Computed values

AsCa₂K₂P (P4mm, #99) | r²SCAN+rVV10 | volume 31.8 Å³/atom
intermetallic Mg₂Zn (P6₂22, #180) | r2SCAN | volume 19.5 Å³/atom
Cu3MgFe4O12 (Im-3) | r²SCAN+U | volume 9.8 Å³/atom
intermetallic Li₆Ag₅Zn (C2/m, #12) | r2SCAN | volume 15.4 Å³/atom
terbium nickel silicide (TbNi₂Si₂) (I4/mmm, #139) | r2SCAN | volume 14.8 Å³/atom [experiment: volume = 14.90 Å³/atom (diffraction)]
Zr2Ir3Ge (R-3m) | r2SCAN | volume 16.6 Å³/atom
cesium gold iodide (Cs₃AuI₂) (Immm, #71) | r²SCAN+rVV10 | volume 52.9 Å³/atom
thallium silver rhenium bromide (TlAg₂ReBr₈) (P2/m, #10) | r²SCAN+rVV10 | volume 28.4 Å³/atom